At the DFT (PBEsol) level, a (10-10) slab of hexagonal Laves phase MgIr2 (t_film = 8.9 Å) shows a surface energy σ of 2.02 J/m².

At the PBEsol+SOC level, the (101) surface of U2O2Te (I4/mmm) (11.1 Å film) shows a surface energy σ of 1.12 J/m².

According to hybrid DFT (HSE06), palladium incorporated on the platinum sublattice in cubic V7Pt (Im-3m) (1 out of 4) has a substitution energy of 1.63 eV.

According to hybrid DFT (HSE06), Te substituting for S (site 3 of 4) in KYGeS4 (P21) (1 in 16) has a calculated widest gap in the density of states around EF of 3.068 eV and a calculated gap between the highest occupied and lowest unoccupied levels of 3.068 eV. In the lab, undoped KYGeS4 (P21) shows a band gap of 3.15 eV.

According to optB88-vdW, a neutral V vacancy (site 2 of 4) in V6WMo (Amm2) (32-atom cell) has a D(E) averaged from about 0.4 eV below to about 0.4 eV above EF of 1.303 states/eV per atom.

At the HISS+SOC level, a (110) slab of tetragonal Ta3Cr (P4/mmm) (t_film = 8.9 Å) shows a workfunction of 4.90 eV.

At the TM level, S substituting for P in HfFeP (Pnma) (1 in 8) shows a D(E) averaged from about 0.4 eV below to about 0.4 eV above EF of 0.641 states/eV per atom.

According to DFT (r2SCAN), a (110) slab of tetragonal V8Au (I4/mmm) (t_film = 6.3 Å) has a workfunction of 4.67 eV.

According to r2SCAN-L, trigonal Mg6SeS2Te3 (P31m) (remark: doubtful) has a hole conductivity effective mass (directional harmonic mean) of 0.544 m_0.

At the hybrid DFT (HSE06) level, hexagonal Y3CuGa2Al3 (P-62m) shows a calculated bandgap of 0.00 eV.

At the DFT (LDA) level, monoclinic Zr4Ni8AlGaSb2 (C2/m) shows a D(E) averaged from about 0.4 eV below to about 0.4 eV above EF of 0.563 states/eV per atom.

At the DFT (r2SCAN) level, orthorhombic Ag14GaSn (Amm2) shows an a-axis length of 9.435 Å, a b of 5.861 Å and a c of 10.20 Å.